Calculated properties

MACE-MPA-0 (machine-learned potential) gives ZrGeO$_4$ (space group R$\bar{3}$m, No. 166) (remark: without LO-TO splitting) a highest zone-center phonon frequency of 557 cm-1. In the lab, ZrGeO4 (I41/a) shows a highest zone-centre phonon of 802 cm⁻¹ (powder, Raman spectroscopy).

MACE-MPA-0 (machine-learned potential) predicts that Cs$_2$SnCl$_4$I$_2$ (space group I4/mmm, No. 139) (remark: without LO-TO splitting) has a highest zone-center phonon frequency of 267 cm-1.

r2SCAN+D3(BJ) gives Kr (space group P6$_3$/mmc, No. 194) (+1% uniaxial strain parallel to [1$\bar{1}$00]) (remark: without LO-TO splitting) a highest zone-center phonon frequency of 50 cm-1.

MACE-MPA-0 (machine-learned potential) gives LaTiZr$_6$ (space group P$\bar{6}$m2, No. 187) (remark: without LO-TO splitting) a highest zone-center phonon frequency of 104 cm-1.

PET-OMAD-S (machine-learned potential) gives B2 RuGa (space group Pm-3m) (-1.5% biaxial strain in the (001) plane) (remark: without LO-TO splitting) a highest zone-center phonon frequency of 233 cm-1.

MACE-MPA-0 (machine-learned potential) predicts that SbGaO$_2$S (space group P4mm, No. 99) (remark: without LO-TO splitting) has a highest zone-center phonon frequency of 466 cm-1.

r²SCAN predicts that Ag$_2$CdSTe (space group P3m1, No. 156) (remark: without LO-TO splitting) has a highest zone-center phonon frequency of 267 cm-1.

PET-OMAD-S (machine-learned potential) gives In7PAs2Sb4 (space group R3m) (remark: without LO-TO splitting) a highest zone-center phonon frequency of 294 cm-1.

Stillinger-Weber (force field) predicts that Hg$_4$SSe$_2$Te (space group R3m, No. 160) (remark: without LO-TO splitting) has a highest zone-center phonon frequency of 330 cm-1.

PET-OMat-S (machine-learned potential) gives Sc$_2$Au (space group I4/mmm, No. 139) (remark: without LO-TO splitting) a highest zone-center phonon frequency of 220 cm-1.

PET-OMat-S (machine-learned potential) gives AuAlS$_2$ (space group I$\bar{4}$2d, No. 122) (remark: without LO-TO splitting) a highest zone-center phonon frequency of 429 cm-1.

WC predicts that KPb$_3$ (space group R$\bar{3}$m, No. 166) (remark: without LO-TO splitting) has a highest zone-center phonon frequency of 141 cm-1.

r²SCAN predicts that CoAu$_3$ (space group I4/mmm, No. 139) (remark: not the ground state; without LO-TO splitting) has a highest zone-center phonon frequency of 162 cm-1.

PET-OMat-S (machine-learned potential) predicts that CoTiN2 (space group P3m1) (remark: without LO-TO splitting) has a highest zone-center phonon frequency of 633 cm-1.

r²SCAN gives Li$_2$PbSn (space group F$\bar{4}$3m, No. 216) (remark: without LO-TO splitting) a highest zone-center phonon frequency of 214 cm-1.

GGA-PBEsol gives CsIBr$_6$ (space group C2/m, No. 12) (remark: without LO-TO splitting) a highest zone-center phonon frequency of 236 cm-1.